Calculated properties

D022 VPt3 (I4/mmm), +1% biaxial strain in the (100) plane by DFT-PBEsol (remark: without LO-TO splitting) -> highest phonon wavenumber at q = 0 (without LO–TO splitting) 180 cm⁻¹
MoZnSb (I4mm) by TM -> density of states within about 0.2 eV of the Fermi energy 0.788 states/eV per atom, average Fermi velocity 2.600 10⁵ m/s
ScCu2O4 (I4_1/a) by DFT-r2SCAN -> density of states within about 0.4 eV of the Fermi energy 0.254 states/eV per atom, spin polarization near EF 89.46 %, highest spin moment of any atom 0.338 μB
ordered Zr0.5Ti0.5GeTe (P4mm) by DFT-PBEsol -> bulk elastic modulus 100 GPa
A15 Mo3Si (Pm-3n) by DFT-r2SCAN -> mass density 9.001 g cm⁻³, mean NN distance 2.515 Å, unit cell dimension a 4.885 Å, mean bond length between the Mo site and its 14 nearest neighbours 2.839 Å [observed: density = 8.97 g/cm³ (A15, from lattice constants, X-ray), a = 4.89 Å (cubic)]
LiZrRuSb (F-43m) by LDA (VWN) -> harmonic average of the effective mass of holes over crystal directions 0.672 mₑ
Ca2TaN3 (C2/c) by DFT-HSE06 -> mean bond length between the Ta site and its 5 nearest neighbours 2.062 Å
LuOs2Al2B (P4/mmm) by DFT (LDA) -> calculated band gap Eg 0.00 eV
RuB (I4_1md) by rev-vdW-DF2 -> density of states within about 0.2 eV of the Fermi energy 0.660 states/eV per atom, average Fermi velocity 3.070 10⁵ m/s
PtAg3 (Pm-3m), +1% axial strain in the [111] direction by DFT-PBEsol -> density of states within about 0.2 eV of the Fermi energy 0.334 states/eV per atom, average Fermi velocity 8.476 10⁵ m/s, strain energy 0.699 meV atom⁻¹, longitudinal stress in uniaxial tension (+) or compression (−) 1.534 GPa
SnTe (Cmc2_1) by HSEsol -> calculated minimum direct band gap 1.041 eV [observed: SnTe (rock salt, Fm-3m): band gap = 0.18 eV]
BaZnGa2Al (I-4m2) by DFT-PBEsol -> density of states within about 0.2 eV of the Fermi energy 0.331 states/eV per atom
Sc2TiS4 (Cmmm), constrained to the Sc2HfS4 lattice by r²SCAN-L -> magnetic moment 0.17 μ_B/atom
Mg2Hg4STe5 (P3m1) by DFT-r2SCAN (remark: without LO-TO splitting) -> highest phonon wavenumber at q = 0 (without LO–TO splitting) 358 cm⁻¹
MgCd4ZnSe6 (P3m1) by DFT-PBEsol (remark: doubtful: two programs disagree under PBEsol) -> long-wavelength index of refraction (isotropic average) 2.660
MnGe2SeTe2 (P3m1) by DFT (LDA) (remark: not the ground state) -> minimum optical phonon frequency ω_min at the Γ point (imaginary modes negative) 53.66 cm⁻¹
ordered W0.5Mo0.5S2 (P-6m2) by r²SCAN+D3(BJ) -> atomic volume 17.9 Å^3/atom
AlSCl (P21/m) by rVV10 -> atomic volume 24.1 Å^3/atom
MgSbS2Br (C2/m) by PET-OMat-S (machine-learned potential) (remark: without LO-TO splitting) -> highest phonon wavenumber at q = 0 (without LO–TO splitting) 325 cm⁻¹
MoSnO4 (P213) by DFT-r2SCAN -> unit cell dimension a 7.329 Å, mass density 4.701 g cm⁻³, mean NN distance 1.832 Å, shortest O–neighbor distance in the first coordination shell 1.746 Å, maximum distance from O to its first-shell neighbors 1.775 Å [observed: a = 7.263 Å (powder XRD)]
CdPb2SnTe4 (P2/m) by DFT-PBEsol -> atomic volume 31.1 Å^3/atom
ordered Mg0.5Cd0.5Se (P-4m2), -3.6% biaxial strain parallel to (001), zero out-of-plane strain by DFT-HSE06 -> calculated band gap Eg 2.69 eV
SrO3 (Aea2) by DD-PBE0 -> calculated band gap Eg 6.48 eV
Nd3InN (Pm-3m) by LDA+U -> atomic volume 23.5 Å^3/atom [observed: volume = 24.70 Å³/atom (diffraction)]
LuSc3In4 (I4/mmm) by DFT-PBEsol (remark: without LO-TO splitting) -> highest phonon wavenumber at q = 0 (without LO–TO splitting) 236 cm⁻¹
Zr4PtCu (Cmmm) by DFT-HSE06 -> atomic volume 19.8 Å^3/atom
InAl2Sb3 (Imm2) by PET-OMAD-S (machine-learned potential) -> G_Hill 24.29 GPa, modulus of elasticity (Hill average) 61.85 GPa, Poisson's ratio from the Hill-averaged bulk and shear moduli 0.273, estimated Vickers hardness (empirical correlation) 3.668 GPa, longitudinal acoustic velocity (polycrystalline average) 4.026 km/s, S-wave velocity of the polycrystalline material 2.249 km/s
Ca2PdN2 (I4/mmm) by DFT-PBEsol -> density of states within about 0.2 eV of the Fermi energy 0.857 states/eV per atom, orientationally averaged unscreened plasma frequency 3.117 eV, intraband plasma frequency ωp (E ∥ ab) 3.019 eV, unscreened plasma frequency along c 3.305 eV, bulk resistivity × MFP, directional mean 12.67 10⁻¹⁶ Ω m², ρ0λ within the basal plane 13.28 10⁻¹⁶ Ω m²
PtNiAgAl3 (P4mm) by v2-sregTM -> density of states within about 0.4 eV of the Fermi energy 0.319 states/eV per atom
GaAl4As4Sb (I-4m2) by DFT-PBEsol -> S-wave velocity of the polycrystalline material 2.996 km/s, elastic Debye temperature θD 344.0 K
Ra2LaOsO6 (Fm-3m) by DFT-HSE06 (remark: not the ground state; without LO-TO splitting) -> highest phonon wavenumber at q = 0 (without LO–TO splitting) 784 cm⁻¹
Lu3AlN (Pm-3m) by DFT-r2SCAN -> atomic volume 19.7 Å^3/atom